Computed values

When the (100) face of TiTaW4 [Cmmm, No. 65] (8.9 Å film) is calculated with TM, the work function φ is 4.79 eV.
When a neutral Cu-on-As antisite (4-fold site) in Ca2AgCu4As3 [P-4m2] (30-atom cell, from the pure elements) is calculated with AM05 (remark: doubtful: it includes the strain energy of another functional's geometry), the defect formation enthalpy ΔH_f is 1.44 eV.
When a neutral tantalum-on-zinc antisite defect (next to 12 Zn) in TaZn7 [Fm-3m, No. 225] (32-atom cell) is calculated with r2SCAN+rVV10, the electronic density of states near the Fermi level (within about 0.4 eV) is 0.260 states/eV per atom.
When a neutral germanium self-interstitial in Ge11C [C2, No. 5] (24-atom cell, Ge-rich) is calculated with DFT-PBEsol, the defect formation enthalpy ΔH_f is 1.19 eV.
We ran DFT-PBEsol on substitutional fluorine on the carbon site in rock salt NbC [Fm-3m, No. 225] (1 in 16) and found that its lattice parameter a is 4.469 Å, its average nearest-neighbor distance at the 6-coordinate dopant site is 2.446 Å and its relative change in volume per atom is 1.435 %.
When a neutral hafnium monovacancy in MgSc2Hf [R-3m, No. 166] (36-atom cell) is calculated with DFT-r2SCAN, the electronic density of states near the Fermi level (within about 0.4 eV) is 1.107 states/eV per atom.
We ran PBEsol+U on Mg substituting for Li in LiVPO5 [Pnma] (1 in 4) and found that its calculated electronic gap between occupied and empty levels is 0.000 eV.
When ordered HfS0.5Se1.5 [P2/m, No. 10] is calculated with rVV10, the calculated direct band gap is 0.676 eV. Experimentally, HfS0.5Se1.5 (alloy, P-3m1) has a band gap of 1.35 eV (300 K, optical absorption edge).
We ran HISS on Tl2MnGeCl6 [R-3, No. 148] (remark: not the ground state) and found that its m_h* (harmonic average over directions) is 0.498 m₀ and its max. atomic spin moment m_s is 4.584 μB.
When the (11-20) surface of Sc2C [R-3m] (13.2 Å film) is calculated with HISS (remark: doubtful: it includes the strain energy of another functional's geometry), the surface energy is 2.09 J m⁻².
When TiRhGe [P63/mmc] is calculated with vdW-DF3-opt1 (remark: doubtful: it includes the strain energy of another functional's geometry), the ΔE_f is -0.77 eV per atom.
When Ba2SiS4 [Ama2, No. 40] is calculated with DD-PBE0, the calculated largest E_g near the Fermi energy is 4.658 eV and the calculated electronic gap between occupied and empty levels is 4.658 eV.
When the (11-20) surface of MgVN2 [R-3m] (7.2 Å film) is calculated with DFT-HSE06, the work function φ is 3.60 eV.
We ran LAK on a substitutional silver atom (14-fold site) in beta-W (6.25% Ag) and found that its electronic density of states near the Fermi level (within about 0.4 eV) is 0.445 states/eV per atom.
When the (100) face of SrCu2AsSb [P4/nmm, No. 129] (8.8 Å film) is calculated with DFT-PBEsol, the work function φ is 4.09 eV.
When Ge6Sn3SiC6 [Pm] is calculated with DFT-r2SCAN, the alloy formation enthalpy from the Fmm2 parent compounds Ge3Si2C3 and Ge3Sn2C3 is 10.10 meV per atom.
We ran HSEsol on the (010) face of Mn2ZrWO8 [Cmmm, No. 65] (10.5 Å film) (remark: not the ground state) and found that its net spin moment is 0.67 μ_B/atom.
When a film with its surfaces parallel to the (10-10) planes of ScRuIn (about 11 Å thick (on the ordered crystal's own axes), with Cd for the outermost In) is calculated with DFT-PBEsol, the average nearest-neighbor distance ⟨d_NN⟩ is 2.708 Å, the vertical height h between the lowest and highest atoms is 9.659 Å and the distance from a substituent to the closest unsubstituted atom of the slab is 2.779 Å.
When substitutional platinum on the gold site (site 1 of 3) in AuSnSb [R3, No. 146] (1 in 12) is calculated with HISS, the electronic density of states near the Fermi level (within about 0.4 eV) is 0.376 states/eV per atom.
When Pd substituting for Zn in Ti2ZnN [P63/mmc] (1 in 8) is calculated with DFT-PBEsol, the energy of substitution is -0.33 eV.
We ran rev-vdW-DF2 on Ge2Bi3SbSe8 [Pm] and found that its alloy formation enthalpy from the R3m parent compounds GeBi2Se4 and GeSb2Se4 is 1.256 meV per atom.
We ran DFT-PBEsol on the (110) face of IrCuAl2 [Cmme, No. 67] (6.4 Å film) and found that its surface energy is 1.83 J m⁻².
When ordered RuAl0.5Ga1.5 [C2, No. 5] is calculated with DFT-r2SCAN, the atomic volume is 13.9 A^3/atom.
We ran SevenNet-0 (machine-learned potential) on Mg3N2 [P63/mmc, No. 194] and found that its ΔE_f is -0.71 eV per atom. Experiment gives Mg3N2 (cubic, Ia-3) a formation enthalpy of -461 kJ/mol, or -0.956 eV/atom.